r2SCAN meta-GGA predicts that rhombohedral Hf2V3Cr (R-3m, no. 166) has a density of states N(E) averaged over approximately EF ± 0.2 eV of 1.321 states/eV per atom.
r2SCAN meta-GGA predicts that MgCuP (F-43m) has a lowest optical-branch frequency at the BZ center (negative for an imaginary mode) of 120.6 1/cm.
DFT (PBEsol) predicts that HfTa2O4 (I41/amd) has an E_f of -2.14 eV per atom.
HISS predicts that B19 MoRh (Pmma) (+1.2% uniaxial strain along [010]) (remark: without LO-TO splitting) has a top zone-centre optical mode of 230 1/cm.
HSE06 hybrid DFT gives orthorhombic arsenic pentasulfide (Fdd2, no. 43) a calculated lowest direct bandgap of 3.213 eV and a harmonic mean of the directional hole effective masses of 0.812 m0.
AM05 gives tetragonal magnesium boron nitride (P4/mmm, no. 123) (P4/mmm starting geometry) (remark: without LO-TO splitting) a top zone-centre optical mode of 1745 1/cm.
As measured, unstrained InSe (P-6m2) has a band gap of 1.31 eV (4 K, near-band-edge photoluminescence peak). HSE06+D3 gives ε-indium monoselenide (uniaxial [0001] strain of +2.4%) a calculated electronic band gap of 1.39 eV.
DFT (PBEsol) predicts that MgAg2GeS4 (P-42m) has an electron band mass of 0.30 m0.
r2SCAN meta-GGA predicts that tetragonal Ta2Nb4Mo3W3 (I4/mmm, no. 139) has a crystal density of 13.01 g cm⁻³, an average nearest-neighbor distance of 2.789 Å, a lattice parameter a of 4.553 Å, a lattice parameter c of 19.36 Å, an average distance d_avg from Mo to the 8 nearest atoms of 2.790 Å and an average distance d_avg from W to the 8 nearest atoms of 2.790 Å.
PET-OMAD-S (machine-learned potential) predicts that CuSn2 (Fm-3m) has a V/N of 21.7 Å³ per atom.
PET-OMAD-S (machine-learned potential) gives trigonal InGaPAs (P3m1, no. 156) (biaxial ε∥ = -0.8%, (10-10) plane) a lowest optical-branch frequency at the BZ center (negative for an imaginary mode) of 31.75 1/cm.
SevenNet-l3i5 (machine-learned potential) gives Hf4Ni4AlGaSb2 (I-4) a V/N of 18.4 Å³ per atom.